Simulation summary

According to PBEsol, TiTaNb₂Co₈ (space group P3m1) has a mean atomic volume of 12.1 Å³/atom.

At the LDA level, zincblende AlP (+0.75% uniaxial deformation along [001]) shows a mean atomic volume of 20.2 Å³/atom.

Measurements on unstrained ZrS (P4/nmm) find a volume of 19.88 Å³/atom (diffraction). At the PBEsol level, ZrS (space group P4/nmm) (+1% biaxial strain in the (100) plane) shows a mean atomic volume of 17.4 Å³/atom.

At the SevenNet-0+D3(BJ) (machine-learned potential) level, spinel CdGa₂O₄ shows a mean atomic volume of 11.7 Å³/atom.

Measurements on unstrained Ag2PbP2O7 (P-1) find a volume of 14.17 Å³/atom (diffraction). According to PBEsol, Ag₂PbP₂O₇ (space group P-1) (-3% uniaxial deformation along [100]) has a mean atomic volume of 13.5 Å³/atom.

At the r2SCAN level, MnRu₃ (space group P4/mmm) (remark: doubtful) shows a mean atomic volume of 12.8 Å³/atom.

At the PBEsol level, L10 FePd (AFM, alternating (001) planes) shows a mean atomic volume of 13.2 Å³/atom.

Experiment gives La2Ag2Ti3O10 (I4/mmm) at ambient pressure a volume of 12.43 Å³/atom (diffraction). According to LDA, La2Ag2Ti3O10 (space group I4/mmm) (at 7.5 GPa) has a mean atomic volume of 11.3 Å³/atom.

At the PBE+D3(BJ) level, Ga₂NP (space group P3m1) (pressure: 2.5 GPa) shows a mean atomic volume of 15.5 Å³/atom.

In the lab, NaH (Fm-3m) shows a volume of 14.53 Å³/atom (diffraction). According to PBEsol, B1 NaH has a mean atomic volume of 13.7 Å³/atom.

According to PBEsol, Ga7AlP3As5 (space group Cm) (+1.6% biaxial strain in the (001) plane) has a mean atomic volume of 22.1 Å³/atom.

At the LDA level, ordered GaP₀.₅As₀.₅ (space group P3m1) (P3m1 configuration, 17% heteroatomic pairs) shows a mean atomic volume of 21.2 Å³/atom.

At the PBE level, Cu₃ZnSSe₃ (space group Pm) shows a mean atomic volume of 20.7 Å³/atom.

In experiments on MgB2 (P6/mmm) at ambient pressure, the volume is 9.68 Å³/atom (diffraction). At the PET-OMAD-S (machine-learned potential) level, AlB2-type MgB₂ (space group P6/mmm) (pressure: 9 GPa) shows a mean atomic volume of 8.9 Å³/atom.

According to LDA, RuSi (space group P63/mmc) (started as wurtzite) has a mean atomic volume of 16.4 Å³/atom.

According to PBEsol, Rb₂PtH₆ (space group Fm-3m) has a mean atomic volume of 16.6 Å³/atom.